Computed values

Compound  Space group  Case  Method  Calculated E_g^dir [eV]  observed
ScInZnSe3  P21/m  (010) surface, 7.7 Å film  DFT-r2SCAN  1.632  -
In3Al2NP4  Cm  (010) surface, 5.9 Å film  HSE12+SOC  1.918  -
AcLaS4  -  (010) film, about 8 Å thick (on the ordered crystal's own axes), with Sc for the outermost Ac  DFT-HSE06  2.106  -
Ag2S  P212121  (001) surface, 10.6 Å film  DFT-HSE06  0.933  bulk Ag2S (P21/c): band gap 1.0 eV (diffuse reflectance spectroscopy)
Si(010) surface  P2_1/m  hydrogen-terminated film, 3.8 Å thick  DFT-r2SCAN  3.275  bulk Si (phase not stated): smallest direct gap 3.4 eV (4 K)
Ca3InN3  P63/m  (0001) surface, 12.5 Å film  HISS+SOC  2.304  -
AuCa2O2Br  R-3m  -  GW (G0W0@PBE)  4.171  -
TaNa2RbSe4(100) surface  I-42m  thickness t = 15.1 Å  DFT (LDA)  1.842  -